Calculated properties

Calculations on rock-salt SrSe (Fm-3m) with r2SCAN-L yield a mean atomic volume of 30.6 Å³ per atom. In experiments on it, the volume is 30.23 Å³/atom (diffraction). With r2SCAN+D4, we obtain for CeSi (Pnma, #62) a mean atomic volume of 24.2 Å³ per atom. Experiment gives it a volume of 24.42 Å³/atom (diffraction). Calculations on Li₃N (P6/mmm, #191) with BEEF-vdW yield a mean atomic volume of 11.2 Å³ per atom. Experimentally, it has a volume of 11.36 Å³/atom (diffraction). Calculations on NaSmP2S6 (P21/c) with PBE yield a mean atomic volume of 22.9 Å³ per atom. When NaSmP2S6 (P21/c) is measured, the volume is 21.80 Å³/atom (diffraction). Calculations on CsIO₃ (R3m, #160) with rVV10 yield a mean atomic volume of 20.2 Å³ per atom. Experimentally, it has a volume of 20.37 Å³/atom (296 K, diffraction). Calculations on PtMo (Pmma, #51) with PBE+D3 yield a mean atomic volume of 14.9 Å³ per atom. Calculations on InF₃ (R-3c, #167) with vdW-DF-cx yield a mean atomic volume of 14.7 Å³ per atom. Experiment gives it a volume of 15.19 Å³/atom (diffraction). With HSEsol, we obtain for ZrGeO4 (I41/a) a mean atomic volume of 10.2 Å³ per atom. Measurements on ZrGeO4 (I41/a) find a volume of 10.41 Å³/atom (diffraction). Calculations on alpha-MoMnO₄ with revPBE+D3 (remark: D3 may have made this false) yield a mean atomic volume of 14.1 Å³ per atom. As measured, MoMnO4 (C2/m) has a volume of 14.23 Å³/atom (diffraction). Calculations on NiLa₃ (Pnma, #62) with B3LYP yield a mean atomic volume of 32.6 Å³ per atom. Calculations on pyrite-type ZnS₂ with r2SCAN+D4 yield a mean atomic volume of 17.3 Å³ per atom. With PBEsol, we obtain for Li2CdGeS4 (Pmn21) a mean atomic volume of 20.9 Å³ per atom. In experiments on Li2CdGeS4 (Pmn21), the volume is 21.10 Å³/atom (296 K, diffraction). With revPBE+D3, we obtain for Ni₂LuB₂C (I4/mmm, #139) a mean atomic volume of 10.2 Å³ per atom. Calculations on alpha-Na₂B₄O₇ (P-1, #2) with r²SCAN yield a mean atomic volume of 11.2 Å³ per atom. In experiments on it, the volume is 10.13 Å³/atom (diffraction). With MACE-MPA-0 (a learned potential that was trained on PBE), at its own relaxed structure and not DFT's, we obtain for Ni2TiIn (Fm-3m) a mean atomic volume of 14.4 Å³ per atom. With revPBE+D3, we obtain for hcp Y a mean atomic volume of 31.3 Å³ per atom. When it is measured, the volume is 33.01 Å³/atom (diffraction).